First-principles data

compound	space group	system	method	remark	result	experimental value
VSi5C6	P-4m2	at 5 GPa	DFT-PBEsol	-	volumetric strain -2.175 %	-
ZnIn2Se4 (zinc indium selenide)	Aem2	-	DFT-PBE	doubtful: it includes the strain energy of another functional's geometry	formation energy per atom -0.57 eV/atom	-
ordered Ta0.5Nb0.5P	P-6m2	+1.5% biaxial strain in the (0001) plane	PBEsol+SOC	-	average electron speed at the Fermi level 3.322 10⁵ m/s	-
ScInGa2O6	P-3m1	-	DFT (LDA)	doubtful: it includes the strain energy of another functional's geometry	formation energy per atom -2.53 eV/atom	-
ordered MoSe1.25Te0.75	P3m1	-	PBE+D3(BJ)	doubtful: the gap is so narrow that the bands may be inverted	average electron effective mass 0.64 m0	-
Ga3N2As	P3m1	-	DFT-r2SCAN	-	near-Fermi-level density of states (DOS, window half-width ≈ 0.2 eV) 0.109 states/eV per atom	-
Li-Pt-Pd-Zn compound Li2PtPdZn4	R-3m	-2% uniaxial strain along [11-20]	DFT-PBEsol	-	near-Fermi-level density of states (DOS, window half-width ≈ 0.2 eV) 0.295 states/eV per atom; E_strained − E_unstrained 0.889 meV atom⁻¹; axial stress under uniaxial loading (tensile positive) 0.061 GPa	-
Ca-Ni-Ga compound CaNi2Ga9	P6/mmm	-	DFT-PBE	-	lattice parameter a 7.976 Å; length of lattice vector c 3.898 Å	-
stishovite (SiO2)	P42/mnm	-	DFT-PBEsol	-	C33 714.5 GPa; C44 238.9 GPa; VRH Poisson's ratio 0.210; isotropic aggregate VP 11.61 km s⁻¹; transverse sound velocity vt of the polycrystalline aggregate 7.031 km s⁻¹; Debye temperature derived from elastic moduli 1164 K	C33 = 776 GPa (stishovite (rutile structure), 298 K), C44 = 252 GPa (stishovite (rutile structure), 298 K), Poisson's ratio = 0.217 (single crystal, Hill average of measured single-crystal constants), longitudinal speed of sound = 11.7 km/s (stishovite, 298 K, isotropic average from elastic moduli), transverse speed of sound = 7.12 km/s (stishovite, polycrystal, 298 K, ultrasonic interferometry), Debye temperature = 1183 K (single crystal, from elastic constants, mean sound speed from measured single-crystal elastic constants)
SrPbZr2O6	Pmm2	+0.8% biaxial strain in the (010) plane	DFT-PBE	doubtful	hole conductivity effective mass (directional harmonic mean) 1.931 m0	-
TlGaSSe	P-3m1	-	PBE+D3(BJ)	-	theoretical density 6.218 g/cm^3; mean NN distance 2.539 Å; lattice parameter a 3.844 Å; length of lattice vector c 16.07 Å; mean Tl-site bond distance (CN = 4) 2.669 Å	-
gallium aluminum tin oxide (Ga2Al2SnO8)	C2/m	+1% uniaxial strain along [001]	DFT-PBE	-	atomic volume 11.4 Å3/atom	-
Ga2AlNP2	Imm2	at 5 GPa	DFT-PBE	without LO-TO splitting	highest optical phonon frequency at Γ 550 cm^-1	-
Bi3SbSeTe5	Cm	-	HSE06@PBE	-	calculated direct band gap 0.413 eV	-
orthorhombic tin(II) fluoride	-	-	HSE06@PBE	-	calculated bandgap energy 4.11 eV	-
CdGeN2 (cadmium germanium nitride)	R3m	-	DFT-PBE	-	atomic volume 14.3 Å3/atom	-
Fe-Pt-Ni compound Fe2PtNi5	Pmmm	-	EAM (force field)	-	bulk modulus B0 175 GPa	-
phenacite-type germanium(IV) nitride	-	started as P63	DFT-PBEsol	doubtful	formation energy per atom -0.16 eV/atom	Ge3N4 (phase not stated): formation enthalpy = -67 kJ/mol (298 K)
gallium tantalum selenide (GaTaSe4)	Cmmm	-	PET-OMat-S (machine-learned potential)	-	lowest zone-center optical phonon frequency (negative if imaginary) -90.56 cm^-1	-
Nb2WCN2	Pm	-	DFT-r2SCAN	-	formation energy per atom -0.79 eV/atom	-
rock-salt TaC	Fm-3m	-	DFT (LDA)	-	atomic volume 10.7 Å3/atom	volume = 11.04 Å³/atom (diffraction)
ordered Cd0.25Mg0.5Zn0.25O	Amm2	-2.4% biaxial strain in the (001) plane	PET-OMAD-S (machine-learned potential)	-	E_strained − E_unstrained 8.766 meV atom⁻¹; ⟨σ∥⟩ (tension positive) -4.413 GPa	-
zirconium tin sulfide (ZrSnS4)	-	atomically thin sheet, on the lattice of ZrSnSe4	DFT-HSE06	-	E_vac − E_CBM 6.05 eV	-
ordered Ba0.5Ca0.5ZrO3	P4/mmm	started as P4/mmm (form 2)	DFT-PBE	-	atomic volume 14.8 Å3/atom	-
manganese nickel sulfide (MnNiS2)	R3m	-	rev-vdW-DF2	not the ground state	theoretical density 4.370 g/cm^3; mean NN distance 2.200 Å; lattice parameter a 3.652 Å; length of lattice vector c 17.54 Å; mean S-site bond distance (CN = 4) 2.221 Å	-
barium lead hafnium oxide (BaPbHf2O6)	P4/mmm	-0.8% biaxial strain in the (001) plane	DFT-r2SCAN	-	strain along the (001) plane normal 0.435 %	-
zinc lead oxide (ZnPbO2)	P4mm	-	rev-vdW-DF2	-	theoretical density 7.724 g/cm^3; mean NN distance 2.118 Å; lattice parameter a 4.009 Å; length of lattice vector c 4.074 Å; mean Pb-site bond distance (CN = 4) 2.374 Å	-
Ca-Cd-Pb compound CaCdPb	P-62m	-	MACE-MPA-0 (machine-learned potential)	-	atomic volume 28.3 Å3/atom	-
Li2VBiO6	R3	-	DFT-PBEsol	-	atomic volume 11.0 Å3/atom	-
MgZn3S4	Pm-3m	-	DFT-PBE	doubtful	near-Fermi-level density of states (DOS, window half-width ≈ 0.2 eV) 0.073 states/eV per atom	-
CoNiCuSn	P21/m	-	DFT (LDA)	-	net magnetic moment μ 0.26 μ_B/atom	-
lutetium aluminum oxide (LuAl3O6)	R3	-	SevenNet-l3i5 (machine-learned potential)	without LO-TO splitting	highest optical phonon frequency at Γ 719 cm^-1	-